VOCl2 (No. 40) by r2SCAN+U (remark: the magnetic order is undecided) -> maximum local moment m_max 0.76 Bohr magnetons, saturation magnetic polarisation J_s 0.15 T, energy advantage of parallel spin alignment over the best alternative arrangement 0.0 meV per magnetic atom
TiCl3 (titanium chloride) (No. 176) by DFT-PBE -> magnetization M 0.00 μB per atom
CaY2Se4 (calcium yttrium selenide) (No. 10) by HSEsol -> average volume per atom 27.6 A^3/atom
CsMo3Se3 (P63/m) by a Pourbaix diagram (r2SCAN, with tabulated energies of ions and oxides) -> proportion of atoms other than O and H forming aqueous or gaseous species at 0 V and pH 0 36 %, PBR based on oxygen-containing solid products (pH 0, 0 V) 0.0, thermodynamic driving force for aqueous decomposition at pH 0 and a potential of 0 V 0.43 eV/atom
Sr2GaOsO6 (strontium gallium osmium oxide) (No. 166) by r2SCAN+rVV10 -> average volume per atom 12.0 A^3/atom
Li4BaS3 (lithium barium sulfide) (No. 121) by r2SCANh -> E_f -1.40 eV/atom
YNi3 (R-3m) by DFT-r2SCAN -> crystal density 7.79 g/cm³, E_compound − E_competing phases -3 meV per atom, cohesive energy (E_coh) 4.87 eV/atom, DOS(E_F) 0.72 per eV per atom
Ce-Rh-In compound CeRh2In (No. 139) by DFT-PBE -> bulk modulus K 125 GPa
double perovskite LiSr2OsO6 by DFT-r2SCAN -> E_f -2.24 eV/atom
Bi4Ti3O12 (bismuth titanium oxide) (No. 7) by DFT-r2SCAN -> average volume per atom 12.9 A^3/atom; vs experiment: Bi4Ti3O12 (Fmmm): volume = 12.97 Å³/atom (diffraction)
Pb3PO2F7 (No. 6) by r2SCAN+rVV10 -> average volume per atom 14.5 A^3/atom
Ho4Ni2InGe4 (holmium nickel indium germanide) (No. 12) by DFT-r2SCAN -> average volume per atom 19.4 A^3/atom; vs experiment: volume = 19.50 Å³/atom (293 K, diffraction)
CsAlI4 (cesium aluminum iodide) (No. 121) by r2SCAN+rVV10 -> E_f -1.15 eV/atom
CsMnVO4 (cesium manganese vanadium oxide) (No. 216) by r2SCAN+U -> magnetization M 0.00 μB per atom
SrHgZn (P63/mmc) by DFT-r2SCAN -> E_f -0.42 eV/atom
K2CoMnF6 (potassium cobalt manganese fluoride) (No. 123) by r2SCAN+U fit to orders, Monte Carlo -> Néel temperature from energy mapping 117 K